First-principles data

DFT (r2SCAN) gives Sb substituting for Te (site 1 of 2) in ScInTe2 (R3m) (1 in 14) a cell length a of 4.198 angstrom, a c of 24.30 angstrom, an avg. dopant–NN distance (3 neighbors) of 2.964 angstrom and a change in average atomic volume of -0.763 %.
DFT (r2SCAN) gives La_Y in Mg3Y3RhCuZn (P3) (1 in 9) a cell length a of 7.602 angstrom, a c of 3.922 angstrom, an avg. dopant–NN distance (11 neighbors) of 3.246 angstrom and a change in average atomic volume of 1.174 %.
DFT (r2SCAN) predicts that AgCuHgGeS4 (I-4) has a cell length a of 5.635 angstrom and a c of 10.79 angstrom.
DFT (r2SCAN) gives Cu3ZnTe4 (P-43m) a cell length a of 5.778 angstrom.
Experiment gives NbPtSi (Pnma) a = 6.411, b = 3.817, c = 7.356 Å (powder XRD, on the paper's own axes). DFT (r2SCAN) predicts that NbPtSi (Pnma) has a cell length a of 6.463 angstrom, a b lattice parameter of 3.819 angstrom, a c of 7.385 angstrom, a ρ of 11.52 g cm⁻³, an avg. NN distance r_NN of 2.486 angstrom and a Nb–neighbour distance averaged over the 13 closest atoms of 2.902 angstrom.
In experiments on BaFe4Sb12 (Im-3), a = 9.202 Å (filled skutterudite). DFT (r2SCAN) predicts that skutterudite BaFe4Sb12 has a cell length a of 9.214 angstrom.
In the lab, CoPt3 (Pm-3m) shows a = 3.831 Å (ordered Cu3Au type). DFT-PBEsol gives CoPt3 (Pm-3m) a cell length a of 3.831 angstrom.
Experimentally, BaNi2Al9 (P6/mmm) has a = 7.93, c = 3.96 Å (single crystal, X-ray diffraction). DFT (r2SCAN) predicts that BaNi2Al9 (P6/mmm) has a cell length a of 7.904 angstrom and a c of 3.958 angstrom.
DFT (r2SCAN) predicts that IrNi5 (Amm2) has a cell length a of 4.106 angstrom, a b lattice parameter of 2.554 angstrom and a c of 12.99 angstrom.
DFT (r2SCAN) gives Ti4GaGe7 (C2) a cell length a of 5.179 angstrom, a b lattice parameter of 5.179 angstrom and a c of 14.49 angstrom.
DFT (r2SCAN) predicts that Ag_Cu in Cu2InGaS4 (I-42m) (1 in 8) has a cell length a of 5.450 angstrom, a c of 10.88 angstrom, an avg. dopant–NN distance (4 neighbors) of 2.493 angstrom and a change in average atomic volume of 1.832 %.
DFT (r2SCAN) gives Co_Ge in rutile germania (P42/mnm) (1 in 8) a cell length a of 4.388 angstrom, a c of 2.875 angstrom, an avg. dopant–NN distance (6 neighbors) of 1.872 angstrom and a change in average atomic volume of -0.865 %.
DFT (r2SCAN) predicts that Y2ScCu3 (P4/mmm) has a cell length a of 3.394 angstrom and a c of 10.14 angstrom.
rVV10 predicts that BiSb2GaSe6 (Cm) has a cell length a of 19.61 angstrom, a b lattice parameter of 4.128 angstrom, a c of 7.003 angstrom, a ρ of 5.848 g cm⁻³, an avg. NN distance r_NN of 2.690 angstrom and a lattice parameter β (conventional cell) of 93.94 deg.
DFT (r2SCAN) gives Sr2Pd4Ga3Al (P-4m2) a cell length a of 4.421 angstrom and a c of 10.21 angstrom.
DFT (r2SCAN) predicts that WMn2Si (P4/mmm) has a cell length a of 4.029 angstrom and a c of 2.941 angstrom.
DFT (r2SCAN) gives vanadium on the Ti site (site 2 of 2) in gamma-trititanium pentoxide (1 in 12) a cell length a of 10.15 angstrom, a b lattice parameter of 5.051 angstrom, a c of 7.153 angstrom, an avg. dopant–NN distance (6 neighbors) of 2.062 angstrom and a change in average atomic volume of 0.665 %.
DFT (r2SCAN) predicts that Pd2AgSn2 (P-3m1) has a cell length a of 4.561 angstrom, a c of 5.475 angstrom, a ρ of 9.394 g cm⁻³, an avg. NN distance r_NN of 2.732 angstrom and a minimum distance between any two atoms of 2.714 angstrom.
DFT (r2SCAN) predicts that Zr_Au in AuCu (Pm-3m) (1 in 16) has a cell length a of 3.080 angstrom, an avg. dopant–NN distance (8 neighbors) of 2.736 angstrom and a change in average atomic volume of 0.641 %.
DFT-PBEsol gives Ta substituting for U in UNCl (P4/nmm) (1 in 8) a cell length a of 3.807 angstrom, a c of 6.932 angstrom, an avg. dopant–NN distance (4 neighbors) of 2.031 angstrom and a change in average atomic volume of -0.973 %.
DFT (r2SCAN) predicts that ZnS (zinc sulphide) (P3m1) has a cell length a of 3.805 angstrom and a c of 24.93 angstrom.
DFT (r2SCAN) gives Si_Ge (5-fold site) in Ni2ZrGe2 (P4/nmm) (1 in 16) a cell length a of 3.829 angstrom, a c of 9.908 angstrom, an avg. dopant–NN distance (5 neighbors) of 2.263 angstrom and a change in average atomic volume of -0.432 %.
DFT (r2SCAN) gives Ag_Sn in Cu2HgSnS4 (I-42m) (1 in 5) a cell length a of 5.545 angstrom, a c of 11.03 angstrom, an avg. dopant–NN distance (4 neighbors) of 2.482 angstrom and a change in average atomic volume of -0.666 %.
DFT-PBEsol gives HfGe4SiN8 (R3m) a cell length a of 5.899 angstrom and a c of 14.37 angstrom.
DFT (r2SCAN) gives Mg5Pd (P4/mmm) a cell length a of 3.235 angstrom and a c of 11.57 angstrom.
DFT (r2SCAN) gives Sb substituting for Ge in SnGe2SiO8 (P2/m) (1 in 8) a cell length a of 4.446 angstrom, a b lattice parameter of 2.943 angstrom, a c of 9.030 angstrom, an avg. dopant–NN distance (6 neighbors) of 2.003 angstrom and a change in average atomic volume of 2.836 %.
When AgSbTe2 (Fm-3m) is measured, the density is 7.12 g/cm³ (X-ray density). DFT (r2SCAN) predicts that AgSbTe2 (silver antimony telluride) (Fd-3m) has a cell length a of 12.19 angstrom, a ρ of 7.106 g cm⁻³, an avg. NN distance r_NN of 3.028 angstrom and a minimum distance between any two atoms of 3.008 angstrom.
DFT (r2SCAN) gives Pb3S2Se (Immm) a cell length a of 4.270 angstrom, a b lattice parameter of 6.050 angstrom, a c of 12.82 angstrom, a ρ of 7.670 g cm⁻³, an avg. NN distance r_NN of 2.991 angstrom and a minimum distance between any two atoms of 2.978 angstrom.
DFT (r2SCAN) predicts that Zr3Pd2In (P4/mmm) has a cell length a of 3.192 angstrom and a c of 11.60 angstrom.
DFT (r2SCAN) gives ZrMo2B4 (Immm) a cell length a of 3.130 angstrom, a b lattice parameter of 3.291 angstrom, a c of 13.93 angstrom, a ρ of 7.552 g cm⁻³, an avg. NN distance r_NN of 2.063 angstrom and a minimum distance between any two atoms of 1.826 angstrom.
DFT (r2SCAN) gives In_Ag in AgCu8 (I4/mmm) (1 in 5) a cell length a of 2.630 angstrom, a c of 31.78 angstrom, an avg. dopant–NN distance (12 neighbors) of 2.736 angstrom and a change in average atomic volume of 0.710 %.
DFT (r2SCAN) gives Zn substituting for Al (next to 6 Al, 3 Ta and 3 Zr) in Zr3Ta3Al2C4 (P3m1) (1 in 6) a cell length a of 3.218 angstrom, a c of 19.30 angstrom, an avg. dopant–NN distance (12 neighbors) of 3.081 angstrom and a change in average atomic volume of 0.065 %.